1. Mo₂IrRh intermetallic in Pmm2, no. 25: GGA-PBEsol average volume per atom 14 Å³/atom
2. MgHfN₂ (magnesium hafnium nitride) in I4₁/amd, no. 141, uniaxially strained by +3.6% along [100]: r²SCAN average volume per atom 11 Å³/atom
3. ordered PbS₀.₅Te₀.₅ in R-3m, no. 166: PET-OMAD-S (machine-learned potential) average volume per atom 29 Å³/atom
4. K₂WOCl₅ in I4mm, no. 107: MACE-MPA-0 (machine-learned potential) average volume per atom 29 Å³/atom
5. LaZnSn₂Si (lanthanum zinc tin silicide) in I4mm, no. 107: GGA-PBEsol average volume per atom 23 Å³/atom
6. Rb₃ICl₂F₆ in C2/m, no. 12: r²SCAN average volume per atom 27 Å³/atom
7. bct silicon in I4/mmm, no. 139, uniaxially strained by -0.75% along [001]: spline MEAM (force field) average volume per atom 21 Å³/atom; vs observed: unstrained Si (Fd-3m): volume = 20.02 Å³/atom (298 K, diffraction)
8. Ga2Al2B3P7 in Imm2: GGA-PBEsol average volume per atom 16 Å³/atom
9. Sr2CaSbBr2Cl in P4/mmm: PET-OMAD-S (machine-learned potential) average volume per atom 34 Å³/atom
10. RbTlSe (rubidium thallium selenide) in R3m, no. 160: HSE12s+SOC average volume per atom 38 Å³/atom
11. MgO in Fm-3m: r²SCAN average volume per atom 9 Å³/atom; vs observed: volume = 9.33 Å³/atom (diffraction)
12. ordered Ga₀.₅Al₀.₅Sb in I-42d, no. 122: PET-MAD-S 1.6 (machine-learned potential) average volume per atom 29 Å³/atom
13. Sr₂CoAuP₂ (strontium cobalt gold phosphide) in P-6m2, no. 187: WC average volume per atom 21 Å³/atom
14. AgZnAsO4 in I-4: r²SCAN average volume per atom 15 Å³/atom
15. ordered In₀.₂₅Al₀.₇₅As in Pmm2, no. 25: r²SCAN+D3(BJ)-ATM average volume per atom 24 Å³/atom
16. In6NP2As3 in P3m1, -2% biaxial strain in the (0001) plane: r²SCAN+D3(BJ)-ATM average volume per atom 24 Å³/atom
17. Cd₆Zn₂SSe₇ in P3m1, no. 156, (0001) biaxial strain, ε = +4.5%: LDA average volume per atom 27 Å³/atom
18. Li₂YAlSeS₃ in Pm, no. 6: vdW-DF-cx average volume per atom 19 Å³/atom
19. Ba₃Sc₂O₆ (barium scandium oxide) in I4/mmm, no. 139: PET-MAD-S 1.6 (machine-learned potential) average volume per atom 17 Å³/atom
20. PdAuAgIn intermetallic in I-4m2, no. 119, (100) biaxial strain, ε = -2.4%: r²SCAN+SOC average volume per atom 17 Å³/atom
21. CuMgZnAlTe₄ in I-4, no. 82: GGA-PBEsol average volume per atom 29 Å³/atom
22. InSiTe₂S in C2, no. 5: SevenNet-l3i5+D3(BJ) (machine-learned potential) average volume per atom 27 Å³/atom
23. Cs₃SO₄Br in P-43m, no. 215: GGA-PBEsol average volume per atom 30 Å³/atom
24. PdAgO₂ (palladium silver oxide) in Pmmm, no. 47, (001) biaxial strain, ε = -1%: rev-vdW-DF2 average volume per atom 14 Å³/atom